Computed values

| Compound | Space group | System | Functional | Remark | Result | observed |
|---|---|---|---|---|---|---|
| rhombohedral ScBi₂Se₄ | R-3m | - | vdW-DF3-opt1 | - | volume 25.9 Å³/atom | - |
| monoclinic BaAg₂GeS₃Se | P2₁ | -1% (100) biaxial strain | hybrid DFT (HSE06) | - | volume 24.7 Å³/atom | - |
| D024 TiPt₃ | P6₃/mmc | +1.5% (10-10) biaxial strain | MEAM (force field) | - | energy relative to the unstrained cell 7.449 meV/atom; mean in-plane stress, positive in tension 5.058 GPa | - |
| Na2UO4 | Pbam | - | hybrid DFT (HSE06) | - | calculated smallest direct gap 3.890 eV | - |
| Fe2CoNi | P4/mmm | - | LDA (VWN) | - | net magnetic moment 1.91 μB/atom | - |
| monoclinic NiWSe₄ | P2/c | under uniaxial strain of +1.5% in the [100] direction | rMGGAC | doubtful: the run may have ended in a false, metastable or unconverged electronic or spin state | density of states within about 0.4 eV of the Fermi level 0.604 states/eV per atom | - |
| trigonal InTe₂ | P-3m1 | - | rev-vdW-DF2 | - | elastic constant C13 35.48 GPa; elastic constant C33 62.83 GPa; elastic constant C44 16.15 GPa; Poisson's ratio (Hill average) 0.343; longitudinal speed of sound in a polycrystal 3.182 km/s; transverse speed of sound in a polycrystal 1.555 km/s | - |
| orthorhombic TiTaMo₄ | Cmmm | - | EAM (force field) | - | shear modulus (Hill average) 98.81 GPa; Young's modulus (Hill average) 258.0 GPa; Poisson's ratio (Hill average) 0.306; longitudinal speed of sound in a polycrystal 5.804 km/s; transverse speed of sound in a polycrystal 3.070 km/s; elastic Debye temperature 404.0 K | - |
| orthorhombic K₂PdF₃Cl | Amm2 | - | LMBJ | doubtful | hole mass (harmonic mean over directions) 2.912 m_e | - |
| pyrophyllite dehydroxylate (Al₂Si₄O₁₁) | - | - | rev-vdW-DF2 | - | volume 13.1 Å³/atom | volume 13.06 Å³/atom (diffraction) |
| rhombohedral LiYPo₂ | R-3m | - | TM | - | hole mass (harmonic mean over directions) 0.266 m_e | - |
| trigonal InScN₂ | P3m1 | - | hybrid DFT (HSE06) | - | density 5.580 g/cm³; mean distance to the nearest neighbour 2.150 Å; lattice constant a 3.724 Å; lattice constant c 18.61 Å | - |